We ran HSE06 on La2PdPt3P4 (P-4m2) and found that its calculated energy band gap is 0.00 eV.

When CsCuPSe3 (P21/c) is calculated with HSE06, the calculated energy band gap is 2.32 eV. Experimentally, CsCuPSe3 (P21/c) has a band gap of 2.44 eV (powder, 295 K, diffuse reflectance).

When CaZrTi2O7 (P-1) is calculated with HSE06, the calculated energy band gap is 4.64 eV.

When Li2PuI6 (P-31m) is calculated with HSE06, the calculated energy band gap is 1.37 eV.